formula; symmetry; system; method; remark; result; measured
TaNbSb2; Imm2; -; DFT (PBE); -; ΔH_f 0.0 eV atom⁻¹; -
MnFe2; P-3m1; +1.5% biaxial strain in the (0001) plane, other dimensions held; WC; -; net spin moment 1.7 μ_B/atom; -
EuPt2Sn3; Cmcm; -; PBE+U; -; max. atomic spin moment m_s 6.750 Bohr magnetons; -
CdNi3O4; P1; -; DFT (r2SCAN); -; max. atomic spin moment m_s 1.370 Bohr magnetons; -
CoV2; Fm-3m; -; optB88-vdW; without LO-TO splitting; maximum zone-center phonon frequency (no LO-TO splitting) 256 cm^-1; -
Cs2Sn2Cl3I3; P-4m2; -; PET-OMAD-S (machine-learned potential); -; frequency of the lowest Γ-point optical mode (negative values denote imaginary frequencies) -116.2 cm^-1; -
Ga3AlSb2As2; P-4m2; -; SevenNet-l3i5 (machine-learned potential); without LO-TO splitting; maximum zone-center phonon frequency (no LO-TO splitting) 323 cm^-1; -
LuHf2TaO8; I-4; -; DFT (PBEsol); -; ΔH_f -3.4 eV atom⁻¹; -
rhombohedral BiAlO3; R3c; optimized at 2.5 GPa from an initial R3c cell; DFT (PBE); -; atomic volume 11 Å³ per atom; -
rock-salt scandium(III) nitride; -; -; revPBE; -; electronic DOS g(E_F) 0.013 states/eV per atom; -
TiNb2N3; I4/mmm; -; DFT (PBE); -; DOS within ~0.2 eV of E_F 0.474 states/eV per atom; -
AgCuS2; P2_1/c; +2.4% isotropic strain within the (001) plane; DFT (PBE); -; "cell parameter a 5.711 Å; b 4.879 Å; c-axis lattice parameter 5.979 Å; density 4.820 g cm⁻³; mean nearest-neighbor separation 2.329 Å; shortest Ag–neighbor distance in the first coordination shell 2.466 Å"; -
LuGaAl2O6; R3; -; DFT (r2SCAN); -; atomic volume 10 Å³ per atom; -
YNi4B; P6/mmm; uniaxial strain ∥ [11-20]: -1.5%; PET-OMAD-S (machine-learned potential); -; atomic volume 12 Å³ per atom; -
NbSn3Se8; P-6m2; +2.4% uniaxial strain along [11-20]; PBE+D3(BJ); -; "c-axis lattice parameter 23.37 Å; density 6.307 g cm⁻³; mean nearest-neighbor separation 2.675 Å; shortest Se–neighbor distance in the first coordination shell 2.614 Å; distance from selenium to the furthest atom in its first coordination sphere 2.884 Å; mean transverse normal strain -0.461 %"; -
GaAlP2; P-4m2; +1% isotropic strain within the (001) plane; DFT (PBE); -; ε(0) 12; -
SrHfO3 (strontium hafnium oxide); P4/mbm; -; DFT (PBE); doubtful: it includes the strain energy of another functional's geometry; ΔH_f -3.4 eV atom⁻¹; SrHfO3 (Pnma): formation enthalpy -426.26 kcal/mol (298 K)
WSSe; -; sheet, +1.6% biaxial strain in its plane; DFT-LDA; doubtful; ionization energy 6.0 eV; -
InGa3Se2S2; P3m1; -0.75% isotropic strain within the (0001) plane; PBE+D3(BJ); -; "strain-induced change in total energy 1.063 meV/atom; mean in-plane normal stress in the tension-positive convention -0.850 GPa"; -
rock-salt tantalum(IV) carbide; -; -; DFT (r2SCAN); -; atomic volume 11 Å³ per atom; volume 11.04 Å³/atom (diffraction)
TiNbAl6; C2/m; -; PET-MAD-S 1.6 (machine-learned potential); -; ΔH_f -0.5 eV atom⁻¹; -
CrMnO3; R-3; -; DFT (PBE); -; ΔH_f -1.8 eV atom⁻¹; -
NaPb2O6I; Fm-3m; -; DFT (r2SCAN); -; calculated band gap 3.1 eV; -
Pb2ZnTe3; I-4m2; -; PET-MAD-S 1.6 (machine-learned potential); -; ΔH_f -0.3 eV atom⁻¹; -
PbCdSe2; Cm; in the PbCdS2 lattice; DFT (PBE); -; calculated minimum direct band gap 1.006 eV; -
B6AsSb5; Cm; -; DFT (PBEsol); -; hole effective mass (harmonic mean over directions) 0.213 m_0; -
NbS2Cl2; C2/m; [100] axis strained by -2.4%, remaining dimensions unchanged; DFT-LDA; doubtful; hole effective mass (harmonic mean over directions) 1.861 m_0; -
O3-NaScO2; R-3m; uniaxial strain ∥ [0001]: -1.2%; mBJ; -; calculated band gap 5.5 eV; -
ScBiO3; R3c; -; DFT (r2SCAN); -; calculated minimum direct band gap 3.602 eV; -
Ge2As2Te5; P-3m1; +2.4% biaxial strain in the (0001) plane, other dimensions held; rVV10; -; "mean nearest-neighbor separation 3.001 Å; shortest As–neighbor distance in the first coordination shell 2.927 Å; distance from arsenic to the furthest atom in its first coordination sphere 3.137 Å"; -
SbAs (antimony arsenide); R3m; -; r2SCAN+rVV10; doubtful; DOS within ~0.2 eV of E_F 0.064 states/eV per atom; -
Zr2NbCN2; Cm; 67% unlike-species pairs, Cm ordering; DFT (r2SCAN); doubtful: the average over energy may be far from the value at the Fermi level itself, and can even change the other way; DOS within ~0.4 eV of E_F 0.448 states/eV per atom; -